{"formula": "P3Se2S", "sg": "P-3m1", "xc": "PBEsol", "cell volume per atom [Å³/atom]": 17}
{"formula": "LaCu2Sn2", "sg": "P4/nmm", "case": "+1.5% uniaxial strain along [001]", "xc": "PBE", "cell volume per atom [Å³/atom]": 22, "experimental value": "unstrained LaCu2Sn2 (P4/nmm): volume 20.94 Å³/atom (diffraction)"}
{"formula": "α-PbO2", "sg": "Pbcn", "case": "+1% biaxial strain in the (100) plane", "xc": "PET-OMAD-S+D3(BJ) (machine-learned potential)", "cell volume per atom [Å³/atom]": 14, "experimental value": "unstrained PbO2 (Pbcn): volume 13.49 Å³/atom (diffraction)"}
{"formula": "SiC4", "sg": "R3m", "case": "biaxial ε_∥ = -1%, (0001) plane", "xc": "MACE-MPA-0 (machine-learned potential)", "cell volume per atom [Å³/atom]": 7}
{"formula": "Hf3Ti2WN6", "sg": "Pm", "xc": "PBEsol", "cell volume per atom [Å³/atom]": 10}
{"formula": "NbCoSn", "sg": "F-43m", "case": "-0.75% biaxial strain in the (001) plane", "xc": "PET-OMat-S+D3(BJ) (machine-learned potential)", "cell volume per atom [Å³/atom]": 17, "experimental value": "unstrained NbCoSn (F-43m): volume 17.57 Å³/atom (diffraction)"}
{"formula": "CrB-type HfAl", "xc": "PBEsol", "cell volume per atom [Å³/atom]": 19}
{"formula": "ScBN2", "sg": "P4/mmm", "xc": "PET-OMAD-S (machine-learned potential)", "cell volume per atom [Å³/atom]": 9}